Computed values

## BaCd2P2 [P-3m1], -1.5% biaxial strain in the (11-20) plane
HSE06@PBE results
theoretical band gap E<sub>g</sub>: 1.36 eV
measured: unstrained BaCd2P2 (P-3m1): band gap = 1.46 eV (powder, photoluminescence)

## ScIn<sub>3</sub>AlN<sub>5</sub> [No. 44]
r2SCAN results
theoretical minimum vertical band gap: 0.924 eV

## Ba5Mn5O13 [P4/m]
HSE06 results
maximum local spin moment: 3.455 Bohr magnetons

## Ni<sub>2</sub>Pd<sub>2</sub>Au<sub>3</sub>In<sub>2</sub> [No. 2], P-1 order with 43% unlike pairs
r2SCAN results
formation energy: -0.21 eV atom⁻¹

## ScAgHfS<sub>4</sub> [No. 74], -1% uniaxial strain along [010]
HSE06 results
maximum first-shell bond length around hafnium: 2.555 Å
average lateral strain: 0.322 %

## In<sub>4</sub>HgSe<sub>3</sub> [No. 13], on the lattice of In4HgTe3
r2SCAN results
mean density of states in a window of roughly ±0.4 eV centred on E<sub>F</sub>: 0.326 states/eV per atom

## zinc-blende mercury selenide
vdW-DF3-opt1 results
formation energy: -0.14 eV atom⁻¹
measured: formation enthalpy = -58.6 kJ/mol (sphalerite)

## TiSiO<sub>4</sub> (titanium orthosilicate) [No. 88], +4.5% uniaxial strain along [110]
TASK results
theoretical minimum vertical band gap: 3.043 eV

## CsRbNbCl4Br2 [I-4m2], +1.5% uniaxial strain along [001]
PBEsol results
V/N: 30.1 Å^3/atom

## Sn<sub>4</sub>O<sub>5</sub> [No. 12]
HSE06 results
remark: doubtful: it includes the strain energy of another functional's geometry
formation energy: -1.04 eV atom⁻¹

## TiNi3Au2 [Cmmm]
PBEsol results
softest optical mode frequency at q = 0 (negative if unstable): 89.14 cm⁻¹

## Sr<sub>2</sub>Ti<sub>2</sub>Sb<sub>2</sub>OF<sub>2</sub> [No. 139]
PET-OMat-S (machine-learned potential) results
remark: without LO-TO splitting
highest-frequency Γ mode without LO–TO splitting: 474 cm⁻¹

## Ti<sub>6</sub>CrSb<sub>2</sub> [No. 38], +2% uniaxial strain along [001]
PBEsol results
mean density of states in a window of roughly ±0.2 eV centred on E<sub>F</sub>: 1.074 states/eV per atom
E(ε) − E(0): 1.328 meV/atom
σ (uniaxial, tension positive): 1.780 GPa

## Na<sub>2</sub>AuCoO<sub>4</sub> [No. 6], +2% biaxial strain in the (100) plane
r2SCAN results
magnetic moment per atom: 0.00 μ_B/atom

## MoTi<sub>2</sub>C [No. 63]
PET-OMat-S (machine-learned potential) results
softest optical mode frequency at q = 0 (negative if unstable): 98.14 cm⁻¹

## CaSnO3 [R-3], -3% biaxial strain in the (0001) plane
HSE06 results
electron effective mass: 0.39 mₑ

## Hf3SnO8 [R-3m], at 15 GPa
r²SCAN+rVV10 results
orientationally averaged effective hole mass (harmonic average): 0.881 mₑ

## Sn<sub>5</sub>SSe<sub>4</sub> [No. 87]
r2SCAN results
formation energy: -0.40 eV atom⁻¹

## Ti<sub>3</sub>VC<sub>2</sub>P<sub>2</sub> [No. 164]
r²SCAN+SOC results
remark: doubtful: it includes the strain energy of another functional's geometry
formation energy: -1.08 eV atom⁻¹

## CoInPd4 [Pm]
MACE-MPA-0 (machine-learned potential) results
V/N: 15.7 Å^3/atom

## hexagonal lanthana [No. 164], +4.5% shear strain between [1-100] and [0001]
optB88-vdW results
remark: doubtful
orientationally averaged effective hole mass (harmonic average): 1.622 mₑ

## Sn<sub>4</sub>C<sub>2</sub>TeSe [No. 187], at 6 GPa
PBEsol results
remark: doubtful
mean density of states in a window of roughly ±0.2 eV centred on E<sub>F</sub>: 0.382 states/eV per atom

## AgInTe<sub>2</sub> (silver indium telluride) [No. 122], at 2 GPa
PBEsol results
V/N: 31.7 Å^3/atom
measured: AgInTe2 (I-42d) at ambient pressure: volume = 33.02 Å³/atom (diffraction)

## Hf<sub>2</sub>Pt<sub>2</sub>Co<sub>2</sub>ZnGa [No. 115]
MACE-MPA-0 (machine-learned potential) results
V/N: 15.1 Å^3/atom